Computed values

With PBEsol, we obtain for tetragonal CdO₂Sn (P4/nmm) (P = 4.5 GPa) a mean atomic volume of 18 Å^3/atom.
Calculations on monoclinic C₂Si₃ (Cm) (uniaxial [100] strain of -1.2%) with Tersoff (force field) yield a mean atomic volume of 12 Å^3/atom.
Calculations on rhombohedral C₂NbTa (R3̄m) (in the unit cell of HfTaC₂) with PBEsol yield an avg. NN distance rNN of 2.252 Å and an avg. NN distance at the Nb site (6 neighbors) of 2.271 Å.
Calculations on hexagonal NbSSe (P6̄m2) (uniaxial [0001] strain of -1.5%) with GFN1-xTB (tight binding) yield a mean atomic volume of 16 Å^3/atom.
Calculations on tetragonal perovskite O₃RuSr (I4/mcm) ((001) in-plane biaxial strain of +2.4%) with PBE yield a near-Fermi-level density of states (DOS, window half-width ≈ 0.2 eV) of 0.541 states/eV per atom, a near-EF spin polarization of -29.01 %, a maximum local spin moment of 1.255 μ_B, a strain energy Es of 11.46 meV per atom and an average in-plane normal stress (+ tensile, − compressive) of 6.130 GPa. When unstrained O3RuSr (Pnma) is measured, the ordered moment is 1.4 μB (for Ru, neutron powder diffraction).
With PBE, we obtain for tetragonal BaO₆SrTi₂ (P4/mmm) ((100) in-plane biaxial strain of +1.2%) (remark: doubtful) an orientationally averaged effective hole mass (harmonic average) of 1.186 m_e.
With GFN1-xTB (tight binding), we obtain for trigonal PtS₂ (P3̄m1) ((0001) in-plane biaxial strain of +0.8%) a strain energy Es of 0.347 meV per atom and an average in-plane normal stress (+ tensile, − compressive) of 0.336 GPa.
Calculations on monoclinic Cu₂GaInO₄ (P2/m) (uniaxial [100] strain of -1%) with revPBE+D3(BJ) (remark: doubtful: the gap is so narrow that the bands may be inverted) yield a me* of 0.47 m_e.
Calculations on CdHgSe2 (P-4m2) (-4.5% biaxial strain in the (001) plane, other dimensions held) with PBE yield a calculated energy gap of 0.0 eV.
With PET-MAD-S 1.6 (machine-learned potential), we obtain for tetragonal HfO₄Zr (P4̄m2) (under biaxial strain of +2% in the (001) plane, other dimensions fixed) a strain energy Es of 16.47 meV per atom and an average in-plane normal stress (+ tensile, − compressive) of 11.30 GPa.
With LDA, we obtain for orthorhombic In₃NSb₂ (Immm) (P = 3 GPa) a mean atomic volume of 21 Å^3/atom.
Calculations on trigonal Al₄SSeTe₂ (P3m1) (uniaxial ε_[11̄00] = +2%, ε⊥ = 0) with PBE+D3(BJ) yield a me* of 0.43 m_e.
Calculations on monoclinic Al₇GaP₈ (Pm) (uniaxial [010] strain of +1%) with LDA yield a me* of 0.30 m_e.
With r²SCAN, we obtain for rhombohedral Bi₂HfNiO₆ (R3) a maximum local spin moment of 1.677 μ_B.
Calculations on W6MoN7 (Cm) (+1% uniaxial strain along [010]) with SevenNet-l3i5 (machine-learned potential) yield a mean atomic volume of 10 Å^3/atom.
Calculations on AlC₂Hf₃ MAX phase (P6₃/mmc) with MACE-MPA-0 (machine-learned potential) yield an elastic constant C44 of 110.1 GPa, a Poisson's ratio νH in the Hill approximation of 0.228, an isotropic aggregate VP of 5.596 km/s, an isotropic aggregate VS of 3.323 km/s and an elastic Debye temperature θD of 441.6 K.
With LDA, we obtain for hexagonal BiMg (P6̄m2) ((0001) in-plane biaxial strain of -1%) a mean atomic volume of 26 Å^3/atom.
With PBE, we obtain for monoclinic N₃Nb₂V (Cm) (uniaxial ε_[001] = +3%, ε⊥ = 0) an avg. NN distance rNN of 2.176 Å, a smallest first-neighbour distance of vanadium of 2.166 Å and a longest V bond length in the first coordination shell of 2.241 Å.
Calculations on cubic Ni₃Zn (Pm3̄m) with LDA yield an elastic Debye temperature θD of 434.5 K.
With RPBE, we obtain for rhombohedral AgBrClNa (R3m) a compression modulus of 22 GPa.
Calculations on 1T-TiSe2 (P-3m1) (at 2 GPa) with MS2 yield a near-Fermi-level density of states (DOS, window half-width ≈ 0.2 eV) of 0.258 states/eV per atom and a ⟨vF⟩ of 4.363 10⁵ m/s.
With HSE06@PBE, we obtain for NaLiSbNbS6 (R3) (+3% uniaxial strain along [0001]) a calculated direct band gap of 1.353 eV.
Calculations on cubic CdPbZn₂ (F4̄3m) with PBE+D3(BJ) yield a mean atomic volume of 21 Å^3/atom.
With PBEsol, we obtain for tetragonal Fe₂NiPt (P4mm) (uniaxial [001] strain of +3%) a lattice constant a of 2.586 Å, a unit cell dimension c of 22.10 Å, a ρ of 12.32 g/cc, an avg. NN distance rNN of 2.536 Å, a smallest first-neighbour distance of iron of 2.511 Å and a longest Fe bond length in the first coordination shell of 2.681 Å.